First-principles data

orthorhombic Ti-Al compound TiAl3 (space group Pmmm, No. 47), with the lattice vectors of NiAl3 by DFT-PBEsol → electron-phonon coupling strength λ 0.332, electron mean free path at 300 K 8.535 nm
CuCdAs (space group P63mc) by PET-MAD-S 1.6 (machine-learned potential) → volume 21.0 Å³/atom
hexagonal Zn3STe2 (space group P63mc, No. 186) by r²SCAN+SOC → formation energy per atom -0.63 eV per atom
Pb2Hg2ZnS5 (space group I-4m2), on the lattice of Cd2Hg2ZnS5 by MACE-MPA-0 (machine-learned potential) (remark: without LO-TO splitting) → highest phonon wavenumber at q = 0 (without LO–TO splitting) 330 cm⁻¹
monoclinic SrGe2Cl6 (space group C2/m, No. 12) by SCAN+rVV10 (remark: doubtful) → directional harmonic mean hole mass ⟨1/mh*⟩⁻¹ 2.447 m0
monoclinic Ta-Sn-Pb compound Ta9Sn2Pb (space group C2/m, No. 12) by DFT-PBEsol → average nearest-neighbor distance around Sn (CN = 12) 2.976 angstrom, average nearest-neighbor distance around Pb (CN = 12) 2.990 angstrom
CuPt-ordered AlGaAs2, (0001)-plane biaxial strain: -0.75% by DFT-HSE06 → calculated VBM–CBM gap 1.84 eV
Ba2Cu2CoO2S2 (space group I4/mmm), at 9 GPa by PET-OMat-S (machine-learned potential) (remark: doubtful: it relaxed to a cell whose proportions differ from the given one's by over 8%) → lowest ω_opt(Γ) (< 0 if imaginary) 65.70 cm⁻¹
HfCo2Ga (space group Fm-3m), -2% uniaxial strain along [111] by LDA (VWN) → net magnetic moment μ 0.20 μB/atom [experimental value: unstrained HfCo2Ga (Fm-3m): saturation moment per atom = 0.15 μB]
RbIBr2 (space group R-3m) by AM05 → lowest ω_opt(Γ) (< 0 if imaginary) 26.18 cm⁻¹
NaAlSe2 (space group P-3m1) by DFT-HSE06 → volume 20.9 Å³/atom [experimental value: NaAlSe2 (C2/c): volume = 24.88 Å³/atom (diffraction)]
rhombohedral CsNa2Sb (cesium sodium antimonide) (space group R-3m, No. 166) by PET-MAD-S 1.6 (machine-learned potential) (remark: without LO-TO splitting) → highest phonon wavenumber at q = 0 (without LO–TO splitting) 174 cm⁻¹